{"formula": "antifluorite Mg2Sn", "sg": "#225", "xc": "DFT (PBEsol)", "Voigt–Reuss–Hill shear modulus [GPa]": 28.08, "E_Hill [GPa]": 69.53, "C11 [GPa]": 76.42, "C12 [GPa]": 28.11, "C44 [GPa]": 31.06, "Poisson's ratio νH in the Hill approximation": 0.238, "observed": "shear modulus 34.2 GPa (Voigt average from measured stiffnesses), C11 82.4 GPa (300 K), C12 20.8 GPa (sound velocities), C44 36.6 GPa"}
{"formula": "rhombohedral HfSiC2", "sg": "#160", "xc": "SevenNet-l3i5+D3(BJ) (machine-learned potential)", "Voigt–Reuss–Hill shear modulus [GPa]": 49.96, "E_Hill [GPa]": 136.0, "C11 [GPa]": 278.1, "C12 [GPa]": 117.7, "C13 [GPa]": 90.04, "C33 [GPa]": 313.5}
{"formula": "wurtzite Si0.5Ge0.5", "sg": "#186", "xc": "Tersoff (force field)", "Voigt–Reuss–Hill shear modulus [GPa]": 56.95, "E_Hill [GPa]": 140.0, "E − E(Pmm2) [meV atom⁻¹]": 1.53}
{"formula": "NaGaSe2", "sg": "I-42d", "xc": "PET-OMat-S (machine-learned potential)", "Voigt–Reuss–Hill shear modulus [GPa]": 9.64, "E_Hill [GPa]": 25.88, "C11 [GPa]": 55.02, "C12 [GPa]": 21.09, "C13 [GPa]": 24.70, "C33 [GPa]": 24.12}